Computed values

DFT (r2SCAN) predicts that L21 NbRu2Al (remark: without LO-TO splitting) has a highest Γ-point phonon frequency of 308 cm^-1.
When Si0.75Ge0.25 (diamond-type random alloy, Fd-3m) is measured, the highest zone-centre phonon is 502 cm⁻¹ (film, 300 K, Raman scattering). DFT (PBE) predicts that GeSi3 in P3m1, no. 156 (under biaxial strain of +2% in the (10-10) plane, other dimensions fixed) (remark: without LO-TO splitting) has a highest Γ-point phonon frequency of 466 cm^-1.
GFN1-xTB (tight binding) predicts that zirconium diselenide in P-3m1, no. 164 (remark: doubtful: it relaxed to a cell whose proportions differ from the given one's by over 8%; without LO-TO splitting) has a highest Γ-point phonon frequency of 188 cm^-1.
DFT (PBEsol) gives MoAl2 in I4/mmm, no. 139 (remark: without LO-TO splitting) a highest Γ-point phonon frequency of 316 cm^-1.
MACE-MPA-0 (machine-learned potential) gives Zr2CrN in P63/mmc, no. 194 (remark: without LO-TO splitting) a highest Γ-point phonon frequency of 381 cm^-1.
DFT (r2SCAN) gives LaScAl2O6 in I-42m, no. 121 (remark: without LO-TO splitting) a highest Γ-point phonon frequency of 776 cm^-1.
MACE-MPA-0 (machine-learned potential) gives Hf3CrN4 in C2/m, no. 12 (remark: without LO-TO splitting) a highest Γ-point phonon frequency of 511 cm^-1.
In the lab, unstrained Sb2SeTe2 (rhombohedral tetradymite-type, R-3m) shows a highest zone-centre phonon of 168 cm⁻¹ (300 K, polarised micro-Raman). SevenNet-l3i5+D3(BJ) (machine-learned potential) gives tetradymite-type Sb2SeTe2 (-2% biaxial strain parallel to (0001)) (remark: without LO-TO splitting) a highest Γ-point phonon frequency of 194 cm^-1.
DFT (PBEsol) gives magnesium indium telluride in I-4, no. 82 (in the unit cell of CdIn2Te4) (remark: without LO-TO splitting) a highest Γ-point phonon frequency of 256 cm^-1.
When unstrained AlB2 (hexagonal AlB2-type, P6/mmm) is measured, the highest zone-centre phonon is 980 cm⁻¹ (Raman scattering). MACE-MPA-0 (machine-learned potential) predicts that aluminum diboride in P6/mmm, no. 191 (-4.5% biaxial strain parallel to (0001)) (remark: without LO-TO splitting) has a highest Γ-point phonon frequency of 910 cm^-1.
PET-OMat-S (machine-learned potential) predicts that Mg5Zn3S7Se in P3m1, no. 156 (remark: without LO-TO splitting) has a highest Γ-point phonon frequency of 393 cm^-1.
DFT (PBE) predicts that GaAlSb2 in R3m (remark: without LO-TO splitting) has a highest Γ-point phonon frequency of 310 cm^-1.
In the lab, AlN (F-43m) shows a highest zone-centre phonon of 646 cm⁻¹ (film, infrared spectroscopic ellipsometry). DFT (PBEsol) gives B1 aluminum nitride (remark: without LO-TO splitting) a highest Γ-point phonon frequency of 467 cm^-1.
Measurements on NaBr (Fm-3m) find a highest zone-centre phonon of 135 cm⁻¹ (film, far-infrared transmission). AM05 predicts that rocksalt sodium bromide (-3.6% biaxial strain parallel to (001)) (remark: without LO-TO splitting) has a highest Γ-point phonon frequency of 165 cm^-1.
DFT (PBEsol) gives GaAl3N4 in Pm, no. 6 (+1.5% biaxial strain parallel to (001)) (remark: without LO-TO splitting) a highest Γ-point phonon frequency of 711 cm^-1.
PBEsol+D3 predicts that Au2CdSnS4 in I-42m (remark: without LO-TO splitting) has a highest Γ-point phonon frequency of 331 cm^-1.
MACE-MPA-0 (machine-learned potential) predicts that WRu3O8 in Cmmm, no. 65 (remark: without LO-TO splitting) has a highest Γ-point phonon frequency of 606 cm^-1.
GFN1-xTB (tight binding) predicts that cooperite (platinum(II) sulfide) (+0.5% biaxial strain parallel to (100)) (remark: without LO-TO splitting) has a highest Γ-point phonon frequency of 369 cm^-1.
DFT (PBE) gives SbTe4 in P4/mcc, no. 124 (in the unit cell of NbTe4) (remark: without LO-TO splitting) a highest Γ-point phonon frequency of 148 cm^-1.
DFT (PBE) predicts that Ba2ZrTiO6 in P4mm, no. 99 (remark: without LO-TO splitting) has a highest Γ-point phonon frequency of 726 cm^-1.
SevenNet-l3i5 (machine-learned potential) predicts that HgCd3S3Te in Cm (remark: without LO-TO splitting) has a highest Γ-point phonon frequency of 252 cm^-1.
When unstrained CdSe (zincblende, F-43m) is measured, the zone-centre TO phonon is 169 cm⁻¹ (300 K). PET-OMat-S (machine-learned potential) gives zincblende cadmium selenide in F-43m, no. 216 (under biaxial strain of +1.5% in the (111) plane, other dimensions fixed) (remark: without LO-TO splitting) a highest Γ-point phonon frequency of 148 cm^-1.
DFT (PBEsol) predicts that a free-standing 2D crystal of tantalum disulfide (in-plane strain: +4%, biaxial) (remark: without LO-TO splitting) has a highest Γ-point phonon frequency of 383 cm^-1.
CHGNet 0.3.0 (machine-learned potential) gives iridium in Fd-3m, no. 227 (remark: without LO-TO splitting) a highest Γ-point phonon frequency of 288 cm^-1.